Q: What does r2SCAN give for TlPt2S3 [P-3m1]?
A: The total magnetic moment per atom is 0.00 μB/atom.

Task: estimate the r2SCAN+U result for Cd(VO)2(PO4)2 [Fdd2].
Answer: calculated band gap 1.65 eV

Task: estimate the r2SCAN result for AcIr3Ga2 [P6/mmm].
Answer: total magnetic moment per atom 0.00 μB/atom

Q: What does HSE06 give for Sr2AlSbO6 [I4/m]?
A: The calculated band gap is 4.29 eV.

Q: What does r2SCAN give for the (100) surface of Ca2Zn7Ga [P-4m2]?
A: The surface energy γ is 1.02 J/m^2.

Q: What does r2SCAN give for ZnAlON [Pmc21]?
A: The E_f is -1.68 eV per atom.

Task: estimate the r2SCAN, from the optical spectrum result for C40 VSi2.
Answer: plasma frequency of the conduction electrons 2.82 eV
Experiment gives VSi2 (P6422) a plasma energy of 2.7 eV (optical).

Q: What does HSE06 give for CuIn5Te8 [P-4]?
A: The calculated minimum direct band gap is 1.06 eV.
In the lab, CuIn5Te8 (alloy, I-42m) shows a band gap of 0.94 eV (UV-vis absorption).

Q: What does r2SCAN give for a (001)-oriented surface of orthorhombic HoNiO3?
A: The electron work function is 5.61 eV.

Task: estimate the phonons alone in r2SCAN, at 300 K result for V2GeC [P63/mmc].
Answer: electron λ_mfp (300 K, r2SCAN) 4.6 nm

Task: estimate the r2SCAN result for Zr3Ru [P4/mmm].
Answer: total magnetic moment per atom 0.00 μB/atom

Task: estimate the r2SCAN result for the (010) surface of Ba2SrWO6 [C2/m].
Answer: surface energy γ 0.92 J/m^2

Q: What does Boltzmann equation in r2SCAN give for sulvanite-type Cu3NbS4?
A: The relative coherence contribution to the lattice thermal conductivity at room temperature (BTE, r2SCAN) is 2.73 %, the highest-to-lowest directional ratio of lattice thermal conductivity κl at room temperature obtained by solving the BTE with r2SCAN force constants is 1.00, the κ_lat along the lowest-conductivity axis (T = 300 K, BTE, r²SCAN) is 4.24 W/m-K, the mean relative phonon linewidth at room temperature (BTE, r2SCAN) is 2.39 % and the average κL (r2SCAN, 300 K) is 4.24 W/m-K.
As measured, it has a thermal conductivity of 2.71 W/(m K) (polycrystal, 323 K, laser flash).

Q: What does r2SCAN give for Mg2Pd3In [R-3m]?
A: The E_f is -0.50 eV per atom.

Q: What does r2SCAN give for the (102) surface of Al4C2SeS [I-4]?
A: The surface energy γ is 1.55 J/m^2.

Q: What does evGW0 give for LiSrSb [Pnma]?
A: The calculated band gap is 1.69 eV.

Q: What does Eliashberg theory (on r2SCAN's linear response, with PBEsol's spin-orbit correction) give for TlLa4Se3 [I4/mmm]?
A: The Sommerfeld coefficient γ (r2SCAN, SOC-corrected where applicable) is 9.87 mJ/(mol K²), the anisotropic Eliashberg Tc with the r2SCAN functional (incl. SOC correction, if any) is 0.0 K, the r2SCAN electron-phonon coupling constant λ including any spin-orbit correction is 0.25, the superconducting critical temperature Tc (isotropic Migdal–Eliashberg, r2SCAN, with any spin–orbit coupling correction) is 0.0 K, the λ⟨ω²⟩ is 46.9 meV² and the α²F-weighted log-average phonon energy from r2SCAN, including any correction for SOC is 12.4 meV.

Task: estimate the r2SCAN result for Ba4Nb25O40 [P2/m].
Answer: second-highest principal plasma energy divided by the highest 0.79, total solar absorptance of a smooth, flat surface 66 %, luminous transmittance in daylight (10 nm film) 40 %, −Re(ε)/Im(ε) at a wavelength of 633 nm 0.00, reflectance R at λ = 633 nm 37 % and polarised reflectance contrast ΔR at 633 nm 18 points

Q: What does HSE06 give for CdZn3Te4 [P-43m]?
A: The calculated minimum direct band gap is 1.91 eV, the ρ_calc is 5.56 g/cc and the energy above the lowest-energy combination of other phases is 10 meV per atom.

Task: estimate the r2SCAN result for Hf3N4 [Pnma].
Answer: ρ_calc 12.19 g/cc and E_coh per atom 7.26 eV per atom
In the lab, Hf3N4 (cubic (c-Hf3N4), I-43d) shows a density of 13.06 g/cm³.

Q: What does r2SCAN+rVV10 give for Sc3As2S [C2/m]?
A: The shear modulus is 67 GPa and the Young's modulus is 164 GPa.

Task: estimate the r2SCAN result for La3BiO2 [I4/mmm].
Answer: E_f -2.42 eV per atom

Task: estimate the r2SCAN+rVV10 result for CuCdAlTe3 [I-42d].
Answer: shear modulus 21 GPa and Young's modulus 55 GPa

Q: What does r2SCAN give for K3DyNb2O8 [P-3m1]?
A: The cell volume per atom is 17.5 Å3/atom.

Task: estimate the r2SCAN result for a (11-1)-oriented surface of SrLaMgSbO6 [Pc] (remark: may be polar).
Answer: surface energy γ 1.51 J/m^2

Q: What does r2SCAN give for K2PdC2 [P-3m1]?
A: The ρ_calc is 2.91 g/cc, the energy above the lowest-energy combination of other phases is -25 meV per atom and the E_coh per atom is 4.27 eV per atom.

Q: What does Boltzmann equation in the hybrid HSE06 give for alpha-Cu3V2O8 [P-1] (temperature: 300)?
A: The average phonon broadening relative to mode frequency at room temperature from the BTE with the HSE06 hybrid functional is 1.79 % and the coherence fraction κC/κL at room temperature (HSE06, BTE) is 4.88 %.

Task: estimate the r2SCAN, from the Fermi surface result for Pd2AsTe [P21/c].
Answer: mean plasma frequency 3.23 eV

Task: estimate the Boltzmann equation in r2SCAN result for MgGa2GeN4 [Pmn21] (temperature: 300, grain: 20).
Answer: mean κ_lat at room temperature obtained by solving the phonon Boltzmann equation with r2SCAN force constants 92.21 W/m-K, κ_lat along the lowest-conductivity axis (T = 300 K, BTE, r²SCAN) 87.38 W/m-K, highest-to-lowest directional ratio of lattice thermal conductivity κl at room temperature obtained by solving the BTE with r2SCAN force constants 1.11, mean relative phonon linewidth at room temperature (BTE, r2SCAN) 0.43 %, relative coherence contribution to the lattice thermal conductivity at room temperature (BTE, r2SCAN) 0.18 % and mean phonon thermal conductivity κph at room temperature and 20 nm grain size calculated with the r2SCAN functional 9.34 W/m-K

Task: estimate the r2SCAN result for the (102) surface of MnFeGa [Pnma].
Answer: surface energy γ 1.76 J/m^2

Q: What does r2SCAN give for Ca2ZrN2 [P-3m1]?
A: The ρ(300 K) for 8 nm × 8 nm wire from r2SCAN is 21.7 μΩ cm.

Task: estimate the Boltzmann equation in the hybrid HSE06 result for Sc2GeSe [R-3m] (remark: without scattering by electrons; metallic, and in good metals electrons carry most of the heat; the lattice part leaves out scattering by electrons, so may be too high).
Answer: charge-carrier thermal conductivity LσT at room temperature calculated with r²SCAN 29.00 W/m-K, κL,max/κL,min at room temperature (HSE06, BTE) 1.06, LTC in the most thermally resistive direction at room temperature from the phonon Boltzmann equation at the HSE06 level 12.11 W/m-K, average lattice thermal conductivity at room temperature from the Boltzmann transport equation (HSE06) 12.61 W/m-K and κl,avg (HSE06, T = 300 K, grain size 20 nm) 5.78 W/m-K